Calculated properties

- Zr₄Pt₃NiGe₄ in R3m: DFT-HSE06 calculated band-gap energy 1.18 eV
- ordered Mg₀.₄Cd₀.₆S in R3̄m, (101̄0) plane strained biaxially by -1%: TASK calculated band-gap energy 2.30 eV
- infinite-layer SrCuO₂, [110] axis strained by +3.6%, remaining dimensions unchanged: PBEsol+DMFT calculated band-gap energy 0.00 eV [experiment: SrCuO2 (Cmcm): optical gap = 1.42 eV (roughly, for light polarised along the Cu–O chains, at 300 K, by optical absorption and photoreflectance, on a single crystal)]
- ZrMoN in P31m: HISS calculated band-gap energy 0.00 eV
- ordered Ga₀.₅Al₀.₅BN₂ in Amm2: rMGGAC calculated band-gap energy 3.87 eV
- ZrAu₂ in I4/mmm, constrained to the NbAu₂ lattice: r2SCAN+SOC calculated band-gap energy 0.00 eV
- HfS₂ (hafnium disulphide) in C2/m: DFT-HSE06 calculated band-gap energy 1.90 eV [experiment: HfS2 (hexagonal): band gap = 2.0 eV (indirect)]
- MgPd2Ag in C2/m: DFT-HSE06 calculated band-gap energy 0.00 eV
- V2CuAl in I4/mmm: DFT-PBEsol calculated band-gap energy 0.00 eV
- Ca₃BAsO₃ in P6₃/mmc: DFT-HSE06 calculated band-gap energy 3.06 eV
- HgZn3S4 in Amm2: DFT-HSE06 calculated band-gap energy 2.14 eV
- Ti₂Ir₃Ga in P4/mmm: DFT (LDA) calculated band-gap energy 0.00 eV
- WGe₂ (tungsten digermanide) in I4/mmm, (001) plane strained biaxially by -1%: DFT-r2SCAN calculated band-gap energy 0.00 eV
- Ca₂AuBi in Fm3̄m: DFT-HSE06 calculated band-gap energy 0.00 eV
- VNiIrPt in Pmmm: MS-B86bl calculated band-gap energy 0.00 eV
- NaSrInF₆ in P312: DFT-r2SCAN (remark: doubtful: two programs disagree under PBEsol) calculated band-gap energy 6.42 eV